{"formula": "Ti-Fe-Co compound TiFeCo2", "sg": "Fm-3m, #225", "xc": "PBE", "enthalpy of formation [eV per atom]": -0.23}
{"formula": "orthorhombic GdBCO", "xc": "r²SCAN", "site magnetic moment (max.) [μB]": 6.88, "saturation magnetization [T]": 0.00, "absolute value of the spin polarization at E_F [%]": 0.0, "magnetic energy difference ΔE = E_other − E_FM (lowest-energy other order) [meV per magnetic atom]": -53, "lab value": "ordered moment 7.4 μB (for Gd, neutron diffraction)"}
{"formula": "Sr-Ca-Cd compound SrCaCd", "sg": "P42/mcm, #132", "xc": "r²SCAN", "enthalpy of formation [eV per atom]": -0.22}
{"formula": "yttrium disulfide (YS2)", "sg": "P21/c, #14", "xc": "r²SCAN", "average volume per atom [Å^3/atom]": 20.2}
{"formula": "strontium metavanadate (SrV2O6)", "sg": "C2/m, #12", "xc": "r²SCAN", "average volume per atom [Å^3/atom]": 15.4, "lab value": "SrV2O6 (Pnma): volume 12.49 Å³/atom (diffraction)"}
{"formula": "potassium thulium sulfide KTmS2", "sg": "R-3m, #166", "xc": "HSE06", "average volume per atom [Å^3/atom]": 25.1, "lab value": "volume 24.92 Å³/atom (293 K, diffraction)"}
{"formula": "cesium potassium telluride CsKTe", "sg": "Pnma, #62", "xc": "HSE06", "calculated smallest valence-to-conduction band separation at the same k-point [eV]": 2.88}
{"formula": "manganese(III) fluoride (MnF3)", "sg": "P6/m, #175", "xc": "HSE06", "calculated smallest valence-to-conduction band separation at the same k-point [eV]": 3.73, "calculated density [g/cm3]": 2.95, "lab value": "MnF3 (triclinic, distorted rhombohedral, P-1): density 3.66 g/cm³ (powder, X-ray diffraction)"}
{"formula": "lithium iron fluoride LiFe3F8", "sg": "P-31m, #162", "xc": "a learned potential, on a structure that the potential relaxed and DFT didn't", "V_MLIP (MLIP-relaxed geometry, not DFT-relaxed) [Å^3/atom]": 11.39, "MLFF formation energy E_form of the MLFF-optimised structure without DFT re-optimisation [eV per atom]": -2.602, "ML-potential decomposition energy (negative if stable, structure relaxed by the potential and not by DFT) [meV per atom]": 65}
{"formula": "BaAg2CuV2O8", "sg": "P-1, #2", "xc": "r²SCAN", "average volume per atom [Å^3/atom]": 13.7}
{"formula": "Li4HgNiO4", "sg": "R-3m", "xc": "r²SCAN", "compression modulus [GPa]": 63}
{"formula": "rubidium tetrabromoaurate (RbAuBr4)", "sg": "P21/c, #14", "xc": "HSE06", "calculated E_g [eV]": 2.44}
{"formula": "Eu-Ni-Ga compound EuNiGa", "sg": "Pnma, #62", "xc": "r²SCAN", "calculated density [g/cm3]": 8.18, "energy relative to competing phases [meV per atom]": 30, "cohesive energy per atom [eV per atom]": 3.66, "DOS at the Fermi level [per eV per atom]": 0.87}
{"formula": "iron titanium fluoride FeTiF6", "sg": "R-3, #148", "xc": "r²SCAN", "average volume per atom [Å^3/atom]": 13.7}
{"formula": "CuNi(CN)4", "sg": "Cmmm", "xc": "r²SCAN", "calculated smallest valence-to-conduction band separation at the same k-point [eV]": 1.59, "lab value": "CuNi(CN)4 (Cmcm): band gap 2.7 eV (powder, diffuse reflectance edge)"}
{"formula": "Co5F14", "sg": "C2", "xc": "r²SCAN", "net magnetization [μB per atom]": 0.16}